Simulation summary

According to optB88-vdW, a sheet of SnPtS2Se2 has a theoretical band gap of 0.75 eV.

According to HSE06@PBE, SnSiGe2O8 (P2/m) (+2.25% shear strain between [001] and [010]) has a theoretical band gap of 3.20 eV.

At the GW (G0W0@PBE) level, GaAl2P3 (P3m1) (-0.8% biaxial strain in the (0001) plane) shows a theoretical band gap of 2.14 eV.

According to HSE06 hybrid DFT, Li2FeTe2 (P-4m2) (no spin) has a theoretical band gap of 0.00 eV.

At the HSE06@PBE level, potassium tantalum niobium oxide (K₂TaNbO₆) (No. 99) shows a theoretical band gap of 3.70 eV. Measurements on KTa0.5Nb0.5O3 (alloy) find a band gap of 3.6 eV.

At the HSE06@PBE level, willemite-II silicon nitride (No. 220) (+2.4% axial strain in the [001] direction) shows a theoretical band gap of 5.51 eV. Measurements on unstrained Si3N4 (amorphous) find a band gap of 5.0 eV (stoichiometric).

According to PBE+D3(BJ), wurtzite indium phosphide (No. 186) has a theoretical band gap of 0.68 eV. In experiments on InP (P63mc), the band gap is 1.42 eV (nanostructure, 300 K, photoluminescence).

At the revPBE level, ilmenite-type magnesium metastannate (No. 148) shows a theoretical band gap of 2.21 eV. Experiment gives MgSnO3 (phase not stated) an optical gap of 3.38 eV (film, direct allowed, spray-deposited from 1:1 Mg:Sn solution, annealed at 500 C, Tauc plot).

According to HSE06@PBE, In₂GaBAs₄ (No. 82) (-1% (100) biaxial strain) has a theoretical band gap of 1.14 eV.

At the DFT-LDA level, ZnPb2 (I4/mcm) shows a theoretical band gap of 0.00 eV.

According to PBE+U, molybdenum vanadium oxide (MoV₃O₈) (No. 8) has a theoretical band gap of 0.00 eV.

According to r2SCAN+D3(BJ), tungsten rhenium sulfide (W₃ReS₈) (No. 25) has a theoretical band gap of 0.00 eV.

At the HSEsol level, a 2D sheet of NiO₈Cl₂ shows a theoretical band gap of 5.35 eV.

According to PBE+D3(BJ), indium aluminum sulfide (InAlS₃) (No. 8) (-3% axial strain in the [010] direction) has a theoretical band gap of 0.85 eV.

According to PBE0, potassium strontium phosphide (K₅Sr₂P₃) (No. 69) has a theoretical band gap of 1.67 eV.

At the PW91 level, wurtzite Si₀.₅Ge₀.₅ (-2.25% axial strain in the [1-100] direction) shows a theoretical band gap of 0.18 eV. Measurements on Si0.5Ge0.5 (alloy, amorphous) find an optical gap of 1.43 eV (film, hydrogenated a-Si,Ge:H, about 50 at.% Ge, magnetron sputtered, Tauc plot).

At the HSE06@PBE level, GeSi₅C₅Sn (No. 146) shows a theoretical band gap of 2.40 eV.

According to DFT (PBEsol), cesium gallium vanadium chloride (Cs₄GaVCl₁₂) (No. 166) has a theoretical band gap of 0.00 eV.

At the DFT (PBEsol) level, strontium lead zirconium oxide (SrPbZr₂O₆) (No. 123) shows a theoretical band gap of 3.08 eV.

At the optB88-vdW level, tin tantalum telluride (SnTaTe₄) (No. 187) shows a theoretical band gap of 0.00 eV.

According to PBE0, PbGeP₂ (No. 156) ((0001) in-plane biaxial strain of -3.6%, no out-of-plane cell relaxation) (remark: doubtful: the step to a band edge, which was taken from another method's bands, may not hold here) has a theoretical band gap of 0.85 eV.

According to DFT (PBEsol), ordered Ge₁.₅Si₁.₅N₄ (No. 6) (-0.5% (100) biaxial strain) has a theoretical band gap of 3.33 eV.

According to DFT-LDA, Pd3Au (Pm-3m) (on the lattice of Cu3Au) has a theoretical band gap of 0.00 eV.

At the PBE+D3 level, ordered In₀.₂₅Ga₀.₇₅Se (No. 156) shows a theoretical band gap of 0.56 eV.